Within G0W0+BSE, C$_{6}$H$_{8}$Al$_{2}$O$_{4}$ (No. 2) (uniaxial strain ∥ [001]: -1%) is found to have an E$_{b}$ (lowest direct exciton) of 1.407 eV, an energy of the lowest optically active exciton of 4.410 eV and a refractive index n at 589 nm with electron-hole interaction of 1.779.
Within PBEsol, Np$_{2}$Rh$_{2}$Zn (No. 127) is found to have a K$_{0}$ of 130 GPa.
Within r2SCAN, Sc$_{2}$In$_{2}$P$_{3}$F$_{3}$ (No. 5) is found to have an average electron effective mass of 0.28 m_e.
Hf$_{2}$Ga$_{2}$C (No. 166) was studied in PET-MAD-S 1.6 (machine-learned potential), where its elastic stiffness constant C$_{44}$ equals 30.36 GPa, its polycrystalline Poisson's ratio ν (Hill average) equals 0.275, its v$_{L}$ (polycrystal) equals 4.417 km s⁻¹, its polycrystalline shear wave velocity equals 2.462 km s⁻¹ and its Θ$_{D}$ (elastic) equals 316.1 K.
W$_{3}$As$_{4}$ (No. 139) was studied in AM05 (remark: doubtful: it includes the strain energy of another functional's geometry), where its ΔH$_{f}$ equals 0.16 eV atom⁻¹.
Ba2LaTaO6 (R-3) (+0.75% uniaxial strain along [1-100]) was studied in AM05 (remark: doubtful), where its m$_{h}$* (harmonic average over directions) equals 1.666 m_e.
Ta$_{2}$CoAl$_{4}$ (No. 8) was studied in LDA (remark: doubtful: it includes the strain energy of another functional's geometry), where its ΔH$_{f}$ equals -0.20 eV atom⁻¹.
C2HCl5 (Pnma) was studied in SCAN0, where its theoretical minimum direct energy gap equals 7.177 eV.
Within LDA, C$_{10}$H$_{2}$Br$_{2}$O$_{2}$S$_{2}$ (No. 15) is found to have a theoretical minimum direct energy gap of 0.855 eV.
Na$_{2}$SrMnP$_{2}$O$_{8}$ (No. 164) (same cell size and shape as Na$_{2}$BaMnP$_{2}$O$_{8}$) was studied in HLE16, where its average electron effective mass equals 3.39 m_e.
Within PBEsol, TiMo4In (F-43m) (on the lattice of TiFe4In) is found to have a K$_{0}$ of 529 GPa.
IrRuO3 (Pm-3m) was studied in MACE-MPA-0 (machine-learned potential), where its average volume per atom equals 11.5 Å^3/atom.
Within LDA, NaLi$_{2}$Rh$_{3}$S$_{6}$ (No. 148) (+1.6% strain along [0001], no Poisson relaxation) is found to have a theoretical minimum direct energy gap of 0.933 eV.
Within r2SCAN+SOC, LiZrPd$_{2}$ (No. 194) is found to have a ΔH$_{f}$ of -0.60 eV atom⁻¹.
Within r2SCAN, PbZnS$_{2}$ (No. 156) is found to have a m$_{h}$* (harmonic average over directions) of 0.604 m_e.
Within PET-MAD-S 1.6 (machine-learned potential), ordered Hf$_{0.25}$Ti$_{0.75}$Si (No. 47) is found to have an average volume per atom of 15.2 Å^3/atom.
Cu4ZnCdSn2S8 (C2) (+2% biaxial strain in the (001) plane) was studied in PBEsol, where its ΔE vs. the undeformed cell equals 5.876 meV/atom and its mean in-plane stress σ$_{∥}$ (positive = tensile) equals 2.429 GPa.
Within PET-OMat-S (machine-learned potential), ordered Cs$_{0.5}$K$_{0.5}$CaP (No. 99) is found to have a G$_{H}$ of 7.80 GPa, a Young's modulus (Voigt–Reuss–Hill average) of 20.97 GPa, an elastic stiffness constant C$_{11}$ of 45.01 GPa, an elastic stiffness constant C$_{12}$ of 6.90 GPa, an elastic stiffness constant C$_{13}$ of 15.58 GPa and an elastic stiffness constant C$_{33}$ of 35.46 GPa.
Within rVV10, CmPt$_{2}$ (No. 227) (uniaxial strain ∥ [111]: -1%) is found to have a density of states N(E) averaged over approximately E$_{F}$ ± 0.2 eV of 0.482 states/eV per atom, a spin polarization near the Fermi level of -1.57 % and a maximum local spin moment of 6.701 μ_B.
In experiments on CrB2 (P6/mmm), the volume is 7.82 Å³/atom (diffraction). Within OFR2, CrB$_{2}$ (chromium diboride) (No. 166) is found to have an average volume per atom of 7.8 Å^3/atom.
Mn$_{2}$Rh$_{3}$P (No. 164) was studied in TM, where its average volume per atom equals 13.2 Å^3/atom.
Within EAM (force field), Fe$_{3}$Pt (No. 10) (remark: without LO-TO splitting) is found to have a maximum zone-center phonon frequency (no LO-TO splitting) of 331 cm^-1.
Zr2NiSi (P-1) was studied in PET-MAD-S 1.6 (machine-learned potential), where its energy relative to the Pmma ordering equals -49.39 meV/atom.
CaPb$_{2}$Hf$_{3}$O$_{9}$ (No. 65) (under 4.5 GPa) was studied in r2SCAN, where its average electron effective mass equals 0.58 m_e.